Task: estimate the r²SCAN result for ScFe4Ga4Al4 [I4/mmm].
Answer: calculated band gap 0.00 eV

Q: What does r²SCAN give for Lu2TiO5 [No. 63]?
A: The calculated density is 7.15 g/cm^3, the formation energy ΔEcp relative to the most competing phases is 64 meV/atom and the cohesive energy is 7.08 eV per atom.

Task: estimate the DD-r2SCANH with spin-orbit coupling result for CaIn10O16 [No. 160].
Answer: calculated band gap 3.27 eV

Task: estimate the r2SCAN+rVV10 result for SrZnOSe [No. 186].
Answer: calculated density 5.06 g/cm^3, formation energy ΔEcp relative to the most competing phases 3 meV/atom and cohesive energy 4.32 eV per atom

Task: estimate the r2SCAN's bands fitted to HSE06's (with spin-orbit coupling) result for Ag2AlBSe4 [I-4].
Answer: energy gap Eg of the band structure used, at the HSE06+SOC level 2.40 eV

Q: What does r2SCAN+rVV10 give for NbAu3 [No. 123]?
A: The calculated density is 16.47 g/cm^3, the formation energy ΔEcp relative to the most competing phases is 8 meV/atom, the cohesive energy is 4.68 eV per atom and the Fermi-level density of states is 0.53 per eV per atom.

Task: estimate the r2SCAN with independent particles and G0W0's gap, where absorption reaches 1 per μm result for corundum-type gallia (gap: G0W0, wavelength: 193, thickness: 500) (remark: by direct transitions alone, 0.27 eV above the indirect gap).
Answer: absorption onset (α = 1 μm⁻¹) 5.49 eV

Q: What does r²SCAN give for RuCu2Ga7 [No. 128]?
A: The calculated density is 7.76 g/cm^3, the formation energy ΔEcp relative to the most competing phases is 42 meV/atom, the cohesive energy is 3.57 eV per atom and the Fermi-level density of states is 0.25 per eV per atom.

Task: estimate the HSE06 result for LiCa4B3N6 [Im-3m].
Answer: calculated Eg^dir 4.19 eV

Q: What does r²SCAN give for ErPdIn [No. 189]?
A: The phonon-limited resistivity at room temperature along the most conductive direction (r2SCAN, with any spin-orbit correction) is 28.22 micro-ohm cm.

Q: What does r²SCAN give for PrZrIr [No. 129]?
A: The enthalpy of formation is -0.73 eV per atom.

Q: What does r²SCAN give for Hf4PdCu [No. 65]?
A: The width of the photon-energy range with indefinite permittivity is 0.00 eV, the metric chroma (C*) is 2, the CIELAB lightness is 80, the a* (redness/greenness) is -1, the b* value is 1 and the minimum plasma energy over polarizations is 3.40 eV.

Q: What does r²SCAN give for CaHg(CO3)2 [R-3]?
A: The calculated band gap is 2.55 eV.

Q: What does r2SCAN with independent particles and HSE06's gap give for AgZn2InTe4 [I-42m]?
A: The variation of the optical absorption onset with polarisation is 0.09 eV, the electronic contribution to the relative permittivity at the independent-particle level is 8.04, the photovoltaic efficiency limit for an absorber thickness of 500 nm is 27.0 % and the α(589 nm) is 4.00 per μm.

Measurements on Sr3(BO3)2 (R-3c) find a volume of 13.48 Å³/atom (diffraction).
Task: estimate the self-consistent phonons (a learned potential corrected by r2SCAN, on DFT's structure as the potential relaxed it when warm) result for Sr3(BO3)2 [R-3c].
Answer: vibrational free energy F_vib at room temperature (SCPH, r²SCAN-corrected ML potential) 53.7 meV/atom, volume at room temperature from SCPH with an r2SCAN-corrected machine-learned potential 13.72 Å³/atom and SCPH anharmonicity parameter σ at room temperature with an interatomic potential corrected to the r2SCAN level 0.231

Q: What does B3LYP give for ordered CdTe0.25Se0.75 [No. 25] (remark: without LO-TO splitting)?
A: The highest optical phonon frequency at Γ is 174 cm⁻¹.